Computed values

compound, symmetry, system, method, remark, result, expt.
Co2Ni2SiGe3, "Pm, #6", -, PBEsol, -, lattice constant a 5.265 Å; lattice constant b 3.271 Å; lattice constant c 5.842 Å; density 7.943 g/cm³; mean distance to the nearest neighbour 2.298 Å; β of the conventional cell 90.10 °, -
In5Al2P2As5, "R3m, #160", -, PBEsol, -, lattice constant a 4.179 Å; lattice constant c 71.78 Å; density 4.885 g/cm³; mean distance to the nearest neighbour 2.534 Å, -
Zn2PCl, "P3m1, #156", -, r2SCAN+D3(BJ), -, lattice constant a 3.934 Å; lattice constant c 6.544 Å; density 3.734 g/cm³; mean distance to the nearest neighbour 2.322 Å, -
Sc2V3InO9, "P6_3cm, #185", -, PBE+U, -, lattice constant a 5.891 Å; lattice constant c 12.00 Å, -
LuCoGe, Pnma, -, PBE, -, lattice constant a 6.731 Å; lattice constant b 4.175 Å; lattice constant c 7.117 Å, -
TiRu3O8, P2/m, -, PBEsol, -, lattice constant a 4.525 Å; lattice constant b 3.051 Å; lattice constant c 8.990 Å; density 6.409 g/cm³; mean distance to the nearest neighbour 1.942 Å; β of the conventional cell 90.01 °, -
RuCoAl2, "Fm-3m, #225", -, PBE, -, lattice constant a 5.869 Å; density 7.028 g/cm³; mean distance to the nearest neighbour 2.542 Å; shortest distance from Ru to its first shell of neighbours 2.542 Å; longest distance from Ru to its first shell of neighbours 2.542 Å, -
MoGeC2, "P6_3mc, #186", under 6 GPa pressure, PBE, -, lattice constant a 3.172 Å; lattice constant c 11.31 Å; density 6.494 g/cm³; mean distance to the nearest neighbour 1.989 Å, -
SnPtS4, "P2/m, #10", ε_biax = -0.5% in the (100) plane, PBE+D3(BJ), -, lattice constant a 5.339 Å; lattice constant b 3.614 Å; lattice constant c 6.226 Å; density 6.111 g/cm³; mean distance to the nearest neighbour 2.426 Å; shortest distance from Pt to its first shell of neighbours 2.401 Å, -
Ag8S, "Immm, #71", -, PBEsol, -, lattice constant a 5.885 Å; lattice constant b 7.243 Å; lattice constant c 7.779 Å; density 8.965 g/cm³; mean distance to the nearest neighbour 2.514 Å, -
Rb2Mg2SbBi, "P4mm, #99", -2% [001] uniaxial strain, PBE, -, lattice constant a 4.986 Å; lattice constant c 8.562 Å; density 4.293 g/cm³; mean distance to the nearest neighbour 3.244 Å; shortest distance from Sb to its first shell of neighbours 2.969 Å; longest distance from Sb to its first shell of neighbours 2.969 Å, -
Sc8AlInN10, P-1, -, PBE, -, lattice constant a 5.499 Å; lattice constant b 6.379 Å; lattice constant c 7.134 Å; density 4.669 g/cm³; mean distance to the nearest neighbour 2.202 Å, -
Sr3CrN3, "P6_3/m, #176", +3% [0001] uniaxial strain, PBE, -, lattice constant a 7.742 Å; lattice constant c 5.410 Å; density 4.221 g/cm³; mean distance to the nearest neighbour 2.147 Å; shortest distance from N to its first shell of neighbours 1.728 Å; longest distance from N to its first shell of neighbours 1.728 Å, "unstrained Sr3CrN3 (P63/m): a = 7.724, c = 5.249 Å (single crystal, single-crystal X-ray diffraction)"
PtNi3Si4, Pm, +0.75% biaxial strain in the (001) plane, r2SCAN, -, lattice constant a 5.275 Å; lattice constant b 3.427 Å; lattice constant c 5.679 Å; density 7.822 g/cm³; mean distance to the nearest neighbour 2.304 Å; shortest distance from Pt to its first shell of neighbours 2.373 Å, -
VSnS4, "P2/m, #10", -, PBE+D3(BJ), not the ground state, lattice constant a 5.418 Å; lattice constant b 3.437 Å; lattice constant c 6.276 Å; density 4.234 g/cm³; mean distance to the nearest neighbour 2.411 Å; β of the conventional cell 90.65 °, -
MnZnPBr, "R3m, #160", -, rev-vdW-DF2, -, lattice constant a 3.828 Å; lattice constant c 19.35 Å; density 4.689 g/cm³; mean distance to the nearest neighbour 2.519 Å, -
Sn3SiO8, "Pmmm, #47", ε_biax = +1% in the (010) plane, PBE, -, lattice constant a 3.148 Å; lattice constant b 6.557 Å; lattice constant c 6.771 Å; density 6.086 g/cm³; mean distance to the nearest neighbour 1.975 Å; shortest distance from Si to its first shell of neighbours 1.856 Å, -
Ge2SbGaTe5, "P3m1, #156", P3m1 atomic arrangement with 20% mixed pairs, rev-vdW-DF2, -, lattice constant a 4.195 Å; lattice constant c 16.77 Å; density 6.335 g/cm³; mean distance to the nearest neighbour 2.928 Å, -
MgZn3O4, "P3m1, #156", ε_biax = +1.2% in the (11-20) plane, PBEsol, -, lattice constant a 3.265 Å; lattice constant c 10.47 Å; density 4.946 g/cm³; mean distance to the nearest neighbour 1.977 Å; shortest distance from Mg to its first shell of neighbours 1.966 Å; longest distance from Mg to its first shell of neighbours 1.996 Å, -
Cd3SSeTe, "P1, #1", Cm atomic arrangement with 71% mixed pairs, PBE, -, lattice constant a 4.419 Å; lattice constant b 6.234 Å; lattice constant c 7.654 Å; density 5.232 g/cm³; mean distance to the nearest neighbour 2.642 Å, -
Bi2RuFeO6, "R3, #146", ε_biax = -1.2% in the (0001) plane, PBEsol, -, lattice constant a 5.550 Å; lattice constant c 13.61 Å; density 9.207 g/cm³; mean distance to the nearest neighbour 2.060 Å; shortest distance from Bi to its first shell of neighbours 2.330 Å; longest distance from Bi to its first shell of neighbours 2.406 Å, -
Ti3GeO8, "Cm, #8", ε_biax = +3% in the (100) plane, PBEsol, -, lattice constant a 10.05 Å; lattice constant b 3.857 Å; lattice constant c 7.693 Å; density 4.152 g/cm³; mean distance to the nearest neighbour 1.923 Å; shortest distance from Ti to its first shell of neighbours 1.932 Å, -
GdGaAl2O6, "Cm, #8", -, PBEsol, -, lattice constant a 13.82 Å; lattice constant b 3.001 Å; lattice constant c 5.712 Å; density 5.552 g/cm³; mean distance to the nearest neighbour 1.860 Å; β of the conventional cell 107.9 °, -
GdHf2Al2, "P4_2/mnm, #136", -, PBE+U, -, lattice constant a 7.845 Å; lattice constant c 7.021 Å, -